Cu₂ZnSiSSe₃ in Cm; DFT-LDA; harmonic average of the effective mass of holes over crystal directions 0.258 m_e
Cu₂Zn₃ in Fdd2, neutral zinc vacancy (site 1 of 2), 30-atom simulation cell, Zn-rich chemical potentials; MACE-MPA-0 (machine-learned potential); formation energy E_f 0.68 eV
LaZr₄Se₈ in R3̄m, bromine atom occupying a selenium lattice site (3-fold site), on 1 of 16 sublattice sites; DFT (PBEsol); DOS within ~0.4 eV of E_F 0.450 states/eV per atom
Rb₂SnZn₂Te₄ in C2/m, (010) surface plane, 8.9-Å-thick slab; HSE06 hybrid DFT; surface formation energy 0.22 J/m2
β-NaFeO2-type MgSiN₂; HISS; calculated largest spacing between adjacent energy levels near the Fermi level 6.518 eV; calculated gap between the highest occupied and lowest unoccupied levels 6.518 eV [expt.: band gap 5.6 eV (wurtzite-type superstructure, orthorhombic, powder, X-ray absorption and emission spectroscopy)]
Ti₂Cu₃Al in P6₃/mmc, (101̄0) surface plane, 4.3-Å-thick slab; r2SCAN meta-GGA; surface formation energy 1.97 J/m2
Sc₂GeSb₂Te₇ in P3̄m1, bismuth atom occupying a tellurium lattice site (next to 3 Sc), on 1 of 21 sublattice sites; HSE06 hybrid DFT (remark: doubtful: it includes the strain energy of another functional's geometry); substitutional energy 2.40 eV
InAl₃As₂Sb₂ in Cmm2; DFT (PBEsol); G_H 30.13 GPa; E_VRH 77.10 GPa; Voigt-Reuss-Hill Poisson ratio ν_VRH 0.280; theoretical Vickers hardness (H_v, empirical model) 4.549 GPa
CdZn3Sn2O8 in R-3m, neutral Zn vacancy, 28-atom cell; r2SCAN meta-GGA; mean radial shift ⟨Δr⟩ of the defect's first neighbours (negative if inward) 0.129 Å; maximum atomic displacement in the host lattice 0.160 Å
Hf4Co7Ge6 in Im-3m, Sn substituting for Co (6-fold site), 1 in 14; r2SCAN meta-GGA; substitutional energy 4.02 eV
MgRh₂BiO₆ in R3, fluorine atom occupying an oxygen lattice site (3-fold site), on 1 of 24 sublattice sites; r2SCAN meta-GGA; cell length a 5.417 Å; cell parameter along the c axis 13.60 Å; ⟨d_NN⟩ (dopant site, 3-fold coordination) 2.141 Å; relative change in volume per atom 0.898 %
In5Bi2Te in Fmm2; DFT-LDA; DOS within ~0.4 eV of E_F 0.443 states/eV per atom